Simulation summary

With SCAN, we obtain for wurtzite InSb a V/N of 35 Å³/atom. When InSb (F-43m) is measured, the volume is 34.12 Å³/atom (diffraction).